Formula; Space group; measured; Functional; Remark; Highest phonon wavenumber at q = 0 (without LO–TO splitting) [cm-1]
CaC2-type barium peroxide; -; highest zone-centre phonon 843 cm⁻¹ (powder, Raman); r2SCAN+rVV10; without LO-TO splitting; 911
CsBOS; R3m, no. 160; -; r2SCAN+rVV10; without LO-TO splitting; 1212
Na₅Zr₂F₁₃; C2/m, no. 12; -; DFT (r2SCAN); without LO-TO splitting; 575
Ca₆Ti₅GeO₁₈; P2₁, no. 4; -; DFT (r2SCAN); without LO-TO splitting; 819
BiAlO3; Cmcm; -; hybrid DFT (HSE06); without LO-TO splitting; 738
ZnGeS₂; Pnma, no. 62; -; DFT (r2SCAN); without LO-TO splitting; 368
HgSiO₂; Fd3̄m, no. 227; -; DFT (r2SCAN); without LO-TO splitting; 1087
CoSiP₃; P2₁, no. 4; -; DFT (r2SCAN); without LO-TO splitting; 532
wurtzite gallium arsenide; -; GaAs (P63mc): highest zone-centre phonon 267 cm⁻¹ (nanostructure, Raman scattering at room temperature); HSE06+D3; without LO-TO splitting; 281
ErSc₃O₆; R3, no. 146; -; DFT (r2SCAN); without LO-TO splitting; 647
BaH2; P63/mmc; -; HSE06+D3; without LO-TO splitting; 1060
CaCN2; P63/mmc; CaCN2 (R-3m): highest zone-centre phonon 2031 cm⁻¹ (powder, IR absorption); DFT (r2SCAN); without LO-TO splitting; 2222
2H-cadmium iodide; -; -; r2SCAN+D4; without LO-TO splitting; 134
Li2PbO3; C2/m; -; DFT (r2SCAN); without LO-TO splitting; 518
LiMgSCl; Pmc2₁, no. 26; -; DFT (r2SCAN); without LO-TO splitting; 439
Lu3In3SnTe7; R3; -; r2SCAN+rVV10; without LO-TO splitting; 137
orthorhombic bismuth tantalate; -; -; DFT (r2SCAN); without LO-TO splitting; 902
LiAuAs2I8; C2; -; DFT (r2SCAN); without LO-TO splitting; 232
Cd(OCN)₂; P3̄m1, no. 164; -; r2SCAN+rVV10; without LO-TO splitting; 2341
GaAlF6; C2/m; -; r2SCAN+rVV10; without LO-TO splitting; 677
mercury(II) tellurite; P2₁, no. 4; -; r2SCAN+rVV10; without LO-TO splitting; 765
potassium trichlorostannate; R3c, no. 161; -; r2SCAN+rVV10; without LO-TO splitting; 269
uranyl metavanadate; C2/m, no. 12; -; r2SCAN+rVV10; without LO-TO splitting; 1067
KLi2BAs2; I4/mmm; -; r2SCAN+rVV10; without LO-TO splitting; 1030
kyawthuite (bismuth antimonate); -; highest zone-centre phonon 783 cm⁻¹ (powder, Raman); hybrid DFT (HSE06); without LO-TO splitting; 801
Bi4O7; P21; -; r2SCAN+rVV10; without LO-TO splitting; 647
calcium pyroniobate; Cc, no. 9; -; DFT (r2SCAN); without LO-TO splitting; 885
LiSb₅S₈; P1̄, no. 2; -; r2SCAN+rVV10; without LO-TO splitting; 401
Ti2PoO6; P-31m; -; DFT (r2SCAN); without LO-TO splitting; 699
InAlO₃; R3m, no. 160; -; DFT (r2SCAN); without LO-TO splitting; 668
Hg₃Te₂Br₂; I2₁3, no. 199; -; r2SCAN+rVV10; without LO-TO splitting; 181
LuAg₂ScO₄; P2/m, no. 10; -; DFT (r2SCAN); without LO-TO splitting; 630